First-principles data

Zr3AlC2 (P63/mmc), on the lattice of Ti3AlC2
functional: r²SCAN+rVV10
N(E) within ~0.4 eV of EF: 0.366 states/eV per atom

TiMoRu2 (P4/mmm), +3% uniaxial strain along [001], other dimensions held
functional: DFT (PBE)
N(E) within ~0.2 eV of EF: 0.797 states/eV per atom
Fermi-surface average of vF: 4.297 10⁵ m/s
axial stress under uniaxial loading (tensile positive): 9.251 GPa

cubic CdLiPdSn (F-43m)
functional: DFT-LDA
heat of formation: -0.50 eV per atom

NbAs (P-6m2)
functional: DFT (PBEsol)
heat of formation: -0.74 eV per atom

spinel Co3S4
functional: DFT (PBE)
atomic volume: 14.3 Å³/atom
lab value: volume 14.91 Å³/atom (diffraction)

monoclinic CoGeNiSi (P2_1/m), -4.5% biaxial strain in the (001) plane
functional: SevenNet-0 (machine-learned potential)
strain energy: 24.45 meV atom⁻¹
direction-averaged in-plane stress σip (positive for tension): -6.574 GPa

cubic AlCl6Cs2Cu (Fm-3m)
functional: DFT (PBE)
remark: doubtful
mh* (harmonic average over directions): 2.054 m_0

rhombohedral CoCu3 (R-3m)
functional: EAM (force field)
Voigt–Reuss–Hill shear modulus: 53.68 GPa
VRH Young's modulus: 142.1 GPa
elastic tensor component C11: 233.8 GPa
elastic tensor component C12: 99.88 GPa
elastic tensor component C13: 75.72 GPa
elastic tensor component C33: 238.9 GPa

SrBaTi2O6 (P4/mmm), +2% biaxial strain in the (001) plane
functional: DFT (PBEsol)
direction-averaged in-plane stress σip (positive for tension): 6.724 GPa

trigonal H8Mg2SnSr (P-3m1)
functional: PET-OMat-S (machine-learned potential)
heat of formation: 0.06 eV per atom

tetragonal In6La (P4/nbm), +1.5% uniaxial strain along [100]
functional: PET-OMat-S (machine-learned potential)
strain energy: 1.032 meV atom⁻¹
axial stress under uniaxial loading (tensile positive): 0.776 GPa

rhombohedral GeSc2Te4 (R3m)
functional: rev-vdW-DF2
atomic volume: 28.9 Å³/atom

ferrite (Fe)
functional: DFT (PBEsol)
incompressibility: 214 GPa
lab value: bulk modulus 168.3 GPa (isothermal)

CdB4Si (Pmmm)
functional: DFT-LDA
remark: doubtful: it includes the strain energy of another functional's geometry
heat of formation: 0.55 eV per atom

cubic GeTa (F-43m)
functional: DFT (PBE)
N(E) within ~0.2 eV of EF: 0.846 states/eV per atom
Fermi-surface average of vF: 3.674 10⁵ m/s

trigonal Bi2Mg2Sr (P-3m1)
functional: DFT (PBEsol)
atomic volume: 31.4 Å³/atom